Calculated properties

Formula, Space group, System, expt., Method, Remark, Conduction band minimum below the vacuum level [eV]
In₄NP₃(11-20) surface, No. 156, 8.0 Å slab, -, BEEF-vdW, -, 4.6
BaCuSbSe₃(010) surface, No. 11, 8.2 Å slab, -, DFT-HSE06, -, 2.8
AlAsSiS, -, "substitutional In impurity at the Al site in a sheet, 1 in every 12 substituted", -, GAM, doubtful, 3.5
PbFCl-type NdSF(100) surface, -, 5.8 Å slab, -, HSE12, -, 3.0
lithium tungstate-IV(100) surface, No. 15, 9.8 Å slab, -, DFT-PBEsol, -, 2.1
MoTe2, P-6m2, "sheet, 4 layers", "MoTe2 (P63/mmc): electron affinity = 4.14 eV (film, 5.6 nm, UPS valence edge combined with the Tauc gap)", DFT-HSE06, -, 3.7
LiCdPSe₄(100) surface, No. 82, 12.4 Å slab, -, DFT (LDA), -, 3.9
TiGeTe₄, -, "neutral Te-on-Ti antisite in a sheet, 36-atom supercell", -, DFT (LDA), doubtful, 4.4
PbFAt, -, "substitutional Sb impurity at the Pb site in a sheet, 1 in every 8 substituted", -, HSE03, doubtful, 4.2
Sn₂Ge₃Se₂Te₃(11-20) surface, No. 160, 4.2 Å slab, -, DFT-HSE06, -, 3.7
Re₂SeTe₃, No. 2, "atomically thin sheet, 2 ML", -, r²SCAN+rVV10, -, 4.0
zirconium titanate (ZrTiO₄), No. 13, "(010) slab, 15.4 Å slab", -, DFT-PBEsol, -, 4.8
Cs3TaO4, I-42m, "(100) surface, 9.2 Å film", -, DFT-r2SCAN, -, 1.6
Ga₄N₃P(11-20) surface, No. 160, 5.0 Å slab, -, DFT-PBEsol, -, 4.4
Cd₄HgS₃Se₂(010) surface, No. 160, 8.4 Å slab, -, HSE12s, -, 4.2
MgCdTe2, Pmc21, "(110) surface, 11.9 Å film", -, BLYP+D3(BJ), -, 3.3
Ag₂HfCl₆, -, "neutral Cl vacancy defect in a sheet, 36-atom supercell", -, DFT-HSE06, -, 4.3
orthorhombic perovskite bismuth indate(010) surface, No. 33, 8.4 Å slab, -, r²SCAN+D3(BJ), -, 2.9
Fr₅Br₂I₃(110) surface, No. 12, 20.3 Å slab, -, r²SCAN+rVV10, -, 1.6
PbSn₂S₂Se(110) surface, No. 36, 5.7 Å slab, -, HISS, -, 3.0
W₂S₃Se, No. 11, "atomically thin sheet, 2 ML", -, rev-vdW-DF2, -, 3.9
NaO2Br, P21/c, "(010) surface, 5.7 Å film", -, WC, -, 2.1
K₂Sn₃Te₅(100) surface, No. 12, 13.6 Å slab, -, DFT (LDA), -, 3.6
Y₂PtSi(010) surface, No. 38, 4.0 Å slab, -, DFT-r2SCAN, -, 2.0
Mg2SiO4, Fddd, "(010) surface, 7.0 Å film", -, r²SCAN+D3(BJ), -, 3.3
GaAlNP(110) surface, No. 26, 9.1 Å slab, -, DFT-PBEsol, -, 3.9
lithium metasilicate (Li₂SiO₃), No. 36, "(110) slab, 4.7 Å slab", -, DFT-PBEsol, -, 1.7
LaCoN₃(100) surface, No. 2, 16.2 Å slab, -, BLYP, -, 2.1
YScSb₂, -, "slab cut parallel to the (001) plane, thickness ≈ 8 Å, indexed as {110} in the underlying cubic cell, As substituted for the outermost Sb", -, DFT-PBEsol, -, 3.6
TaIrO4, C2/m, "(100) surface, 11.9 Å film", -, DFT-r2SCAN, -, 5.4
SrSnTeO₆(11-20) surface, No. 149, 8.0 Å slab, -, DFT-r2SCAN, -, 4.9
Cd₂SnGeP₄(100) surface, No. 82, 5.8 Å slab, -, DFT-PBEsol, -, 3.9